Calculated properties

We ran r2SCAN meta-GGA on W₃Zn₂CdGa₆ in No. 69 and found that its calculated Eg is 0.00 eV.

We ran DFT-LDA on ZrAlC₂ in No. 123 and found that its density of states within about 0.2 eV of the Fermi energy is 0.575 states/eV per atom, its mean Fermi velocity ⟨vF⟩ is 4.605 10⁵ m/s, its modulus of rigidity (Hill average) is 114.1 GPa, its aggregate Young's modulus Y (VRH) is 289.4 GPa, its elastic stiffness coefficient c11 is 377.9 GPa and its elastic stiffness coefficient c12 is 141.5 GPa.

When CoNiAg in No. 107 is calculated with PBEsol+SOC, the total magnetic moment per atom is 0.77 μB per atom.

We ran HSE06 hybrid DFT on ordered GaP₀.₅Sb₀.₅ in No. 26 and found that its volume is 24.3 Å3/atom.

When α-Sr₂VO₄ (+0.8% biaxial strain parallel to (100)) is calculated with MACE-MPA-0 (machine-learned potential), the E_strained − E_unstrained is 0.973 meV per atom and the avg. in-plane stress (+ = tension) is 1.401 GPa.

When YGaTe₂ in No. 38 is calculated with DFT-LDA, the formation energy is -1.03 eV per atom.

When ScSbO₄ in No. 88 is calculated with MACE-MPA-0 (machine-learned potential), the volume is 11.5 Å3/atom.

Experimentally, Cu2ZnSnSe4 (I-4) has a thermal conductivity of 3.2 W/(m K) and a thermal conductivity of 3.75 W/(m K) (at slightly above 300 K, on a pressed powder). We ran GGA-PBEsol on kesterite CZTSe and found that its lowest zone-centre optic mode frequency (negative when imaginary) is 58.89 1/cm, its isotropic average of the lattice thermal conductivity tensor at 300 K is 7.506 W/(m K), its κL perpendicular to c at 300 K is 7.519 W/(m K), its lattice contribution to the c-axis thermal conductivity at 300 K is 7.482 W/(m K) and its κl,avg (300 K, no isotope scattering) is 7.612 W/(m K).

We ran HSE06 hybrid DFT on LuCo₂Ge₂ in No. 139 and found that its calculated Eg is 0.00 eV.

When SnZr₃STe₇ in No. 156 (-2.4% biaxial strain parallel to (0001)) is calculated with MS2, the density of states within about 0.4 eV of the Fermi energy is 0.340 states/eV per atom.

In experiments on unstrained ZrSiO4 (body-centred tetragonal, I41/amd), the band gap is 6.5 eV (approximate). When zircon (ZrSiO₄) (+1.5% biaxial strain parallel to (110)) is calculated with GGA-PBEsol, the calculated Eg is 4.62 eV.

When MgCd₃Zn₃Te₇ in No. 160 is calculated with PET-OMat-S (machine-learned potential), the lowest zone-centre optic mode frequency (negative when imaginary) is 17.89 1/cm.

When LaYMo₂N₆ in No. 38 (-0.75% biaxial strain parallel to (010)) is calculated with r2SCAN meta-GGA, the longest Y–neighbour distance in the first coordination sphere is 2.494 Å and the (010) out-of-plane strain is 0.598 %.

When Ba₂Cd₄P₂SbAs in No. 107 is calculated with SevenNet-l3i5 (machine-learned potential), the lowest zone-centre optic mode frequency (negative when imaginary) is 24.72 1/cm.

When Zr2N in P-3m1 is calculated with MACE-MPA-0 (machine-learned potential), the volume is 16.4 Å3/atom.

When CuAl5 in P-62m is calculated with optB88-vdW, the volume is 16.0 Å3/atom.

We ran PET-OMAD-S (machine-learned potential) on PtIn in No. 166 and found that its ω_max(Γ) of the simulation cell is 153.4 1/cm.

We ran GGA-PBEsol on orthorhombic bismuth metasilicate in No. 36 (-3% axial strain along [100] at fixed cross-section) and found that its lowest zone-centre optic mode frequency (negative when imaginary) is 64.95 1/cm, its average ε∞ is 5.105 and its directionally averaged long-wavelength refractive index is 2.259.

We ran r2SCAN meta-GGA on Ag₂CdGeSeS₃ in No. 8 and found that its volume is 23.8 Å3/atom.

When Zr4C3O in Cmmm (on the lattice of Ti4C3O) is calculated with r2SCAN+rVV10, the density of states within about 0.2 eV of the Fermi energy is 0.193 states/eV per atom.

We ran DFT-LDA on NaIn2GaF6 in Fm-3m and found that its electron band mass is 0.43 m0.

When SnC6Si in P3m1 is calculated with GGA-PBEsol, the density of states within about 0.2 eV of the Fermi energy is 0.185 states/eV per atom.

When VRuRhPt in No. 47 is calculated with optB88-vdW, the formation energy is -0.37 eV per atom.

When Mg₂RuIn in No. 194 is calculated with GGA-PBEsol, the lowest zone-centre optic mode frequency (negative when imaginary) is 66.76 1/cm.